First-principles data

formula  symmetry  system  theory  volume [Å³/atom]  measured
Li1 Ni2 S4  Fd-3m, No. 227  -  MACE-MPA-0 (machine-learned potential)  16.2  -
SnSiO4  P21  -  SevenNet-0 (machine-learned potential)  19.1  -
Ga1 Mg1 Ni2  Fm-3m, No. 225  -  PET-OMat-S (machine-learned potential)  12.9  -
CuZn2GaSe4  R3m  +2% biaxial strain in the (0001) plane  MACE-MPA-0 (machine-learned potential)  24.3  -
Ge1 O8 Si3  C2, No. 5  -  MACE-MPA-0+D3(BJ) (machine-learned potential)  14.3  -
Ba2 Nb1 O6 Ru1  P4/mmm, No. 123  -  r2SCAN meta-GGA  13.4  -
Ag1 Fe1 Na1 O2  Cmc21, No. 36  -  PBE+U  13.7  -
In6 La1 Li1  P4/mmm, No. 123  uniaxially strained by +1% along [110]  MACE-MPA-0 (machine-learned potential)  25.6  -
hcp elemental ruthenium  -  P = 6 GPa  GFN1-xTB (tight binding)  13.7  Ru (P63/mmc) at ambient pressure: volume = 13.55 Å³/atom (diffraction)
ZB gallium monoarsenide  -  -2% isotropic strain within the (001) plane  SevenNet-0 (machine-learned potential)  23.3  unstrained GaAs (F-43m): volume = 22.59 Å³/atom (diffraction)
B2 Ba1 O7 Sc2  R32, No. 155  -  MACE-MPA-0 (machine-learned potential)  18.1  -
cubic zirconium(III) nitride  -  -  DFT-LDA  11.6  volume = 11.99 Å³/atom (diffraction)
Ge3 Si1  Pmn21, No. 31  uniaxially strained by +1.5% along [001]  DFT (PBEsol)  22.4  -
Mo1 S3 Se5 W3  P3m1, No. 156  -  PBE+D3(BJ)  18.9  -
Pd2AgAu  Fm-3m  -  DFT (PBE)  16.7  -
Ga2 Ge2 S5  P-3m1, No. 164  -  rev-vdW-DF2  19.3  -